First-principles data

Crystal  Symmetry  System  Method  Remark  Result  measured
Sc₃Ti₄Ge₂N₁₀  R3̄m, No. 166  -  r²SCAN  -  magnetization M 0.00 μB/atom  -
Cs4BiSb3  P21  temperature: 300  r²SCAN  -  max. principal κ_L (300 K, BTE, r2SCAN) 0.33 W m-1 K-1; directionally averaged lattice thermal conductivity κ_l at 300 K for a monoisotopic composition (Peierls–Boltzmann equation, r2SCAN) 0.23 W m-1 K-1; Γ_4ph/Γ_total of heat-carrying phonons at 300 K (r2SCAN, BTE) 14.7 %; phonon mean free path at 50% cumulative lattice thermal conductivity at 300 K (BTE, r2SCAN) 6.5 nm; r2SCAN phonon thermal conductivity in the a direction at 300 K from Boltzmann transport theory 0.33 W m-1 K-1; κ_L along b at 300 K (r2SCAN, phonon BTE) 0.20 W m-1 K-1  -
Na2B14P2O4N15H3  P-1  -  r2SCAN+rVV10  -  magnetization M 0.00 μB/atom  -
ScGaTi₂NbSbO₁₂  Cm, No. 8  -  r2SCAN with the gap of HSE06, with independent particles  -  imaginary refractive index k of the film at 193 nm 1.23; real part of the film's complex refractive index at 193 nm 2.21  -
Ta₇Fe₉Sb₈  F4̄3m, No. 216  double counting: fixed, bands: r2scan, kelvin: 600  r2SCAN+DMFT at 600 K with a fixed double counting, paramagnetic, with an assumed rate for phonons  -  electrical resistivity at 600 K from dynamical mean-field theory 2313 uOhm cm; DMFT thermopower in the paramagnetic state at 600 K -45 μV/K  -
lithium zinc niobate  Imma, No. 74  -  r2SCANh  without LO-TO splitting  ω_max(Γ) 774 1/cm  LiZnNbO4 (P4122): highest zone-centre phonon 816.1 cm⁻¹ (powder, Raman at room temperature)
cadmium diarsenide  I4₁22, No. 98  -  an optimally tuned hybrid (PBE-based, with a spin-orbit correction)  -  offset of the lowest direct gap above the band gap, calculated with the optimally tuned hybrid 0.56 eV  -
Mg₂Si₅O₁₂  Ima2, No. 46  -  HSE  -  theoretical E_gap 6.92 eV  -
Ag3CuZn4Ge2Si2Te12  P1  -  r²SCAN  -  magnetization M 0.00 μB/atom  -
Na₃IrB  P4/nmm, No. 129  -  r²SCAN  -  ΔE_f -0.16 eV/atom  -
Hg₂ZnCl₄  Pnma, No. 62  -  r2SCAN+rVV10  -  atomic volume 28.5 A^3/atom  -
Cs2LiPO4  Cmc21  -  r²SCAN  without LO-TO splitting  ω_max(Γ) 1050 1/cm  -
SbSiTe₃  P3̄1m, No. 162  -  HSE06+D3  -  theoretical E_g (direct) 0.67 eV; ρ_calc 5.95 g/cc; E_hull (compound itself excluded from the hull) -21 meV per atom  SbSiTe3 (R-3): band gap 0.6 eV (powder, optical absorption edge)
Sc20Zr7N26  Fm-3m  -  r²SCAN  -  ΔE_f -2.12 eV/atom  -
InPaO₃  R3m, No. 160  spin polarization neglected  HSE  -  theoretical E_gap 3.21 eV  -
Th3Sb4  I-43d  -  HSE  -  magnetization M 0.00 μB/atom  -
ordered NaIn₀.₅Ga₀.₅Ge₂  Cc, No. 9  -  r²SCAN  -  magnetization M 0.00 μB/atom  -
WSb2O6  Aea2  no spin  r²SCAN  -  ΔE_f -1.81 eV/atom  -
LiBaGa₃N₄  P2/m, No. 10  -  HSE  -  theoretical E_gap 2.38 eV  -
InGa₂P₃  P3m1, No. 156  -  r2SCAN+rVV10  -  G-modulus 47 GPa; modulus of elasticity in tension 118 GPa  -
Zn7Al2O14H14Br6F4  P-1  -  HSE  -  theoretical E_g (direct) 2.86 eV; theoretical band gap including spin-orbit coupling 2.75 eV  -
chalcopyrite magnesium silicon arsenide  I4̄2d, No. 122  temperature: 300  r²SCAN  -  max. principal κ_L (300 K, BTE, r2SCAN) 21.43 W m-1 K-1; directionally averaged lattice thermal conductivity κ_l at 300 K for a monoisotopic composition (Peierls–Boltzmann equation, r2SCAN) 21.43 W m-1 K-1; Γ_4ph/Γ_total of heat-carrying phonons at 300 K (r2SCAN, BTE) 10.1 %; phonon mean free path at 50% cumulative lattice thermal conductivity at 300 K (BTE, r2SCAN) 229.4 nm; r2SCAN phonon thermal conductivity in the a direction at 300 K from Boltzmann transport theory 21.06 W m-1 K-1; κ_L along b at 300 K (r2SCAN, phonon BTE) 21.06 W m-1 K-1  -
Al₃Ge  Pmma, No. 51  -  r²SCAN  -  magnetization M 0.00 μB/atom  -
LaMgSiN₃  Cc, No. 9  -  HSE  -  theoretical E_g (direct) 3.03 eV; theoretical band gap including spin-orbit coupling 2.86 eV; ρ_calc 4.82 g/cc; E_hull (compound itself excluded from the hull) 48 meV per atom  -
SbOCl2  Cm  (010) surface  r2SCAN+rVV10  -  E_surf 0.12 J m⁻²  -
Ni₃ZnAlGe₅  Immm, No. 71  -  GGA-PBEsol  -  bulk modulus K 123 GPa  -
IrOs₂O₆  P4₂/mnm, No. 136  -  r²SCAN  -  atomic volume 10.7 A^3/atom  -
Hf₂Ti₅N₉  C2/m, No. 12  -  r²SCAN  -  G-modulus 172 GPa; modulus of elasticity in tension 425 GPa  -
Te₂SO₇  Pmn2₁, No. 31  -  r²SCAN  -  ρ_calc 4.48 g/cc; E_hull (compound itself excluded from the hull) -50 meV per atom; cohesive energy (E_coh) 3.95 eV/atom  density 4.61 g/cm³ (calculated from X-ray cell)
CaIrAl₄As₂  R3̄m, No. 166  -  r²SCAN  -  ΔE_f -0.88 eV/atom  -
tetragonal bismuth(III) oxyiodide  P4/nmm, No. 129  -  r²SCAN  -  bulk modulus K 25 GPa  -
NbWC₂  P6̄m2, No. 187  -  r²SCAN  -  ρ_calc 11.38 g/cc; E_hull (compound itself excluded from the hull) 227 meV per atom; cohesive energy (E_coh) 7.59 eV/atom; density of states at the Fermi energy 0.43 per eV per atom  -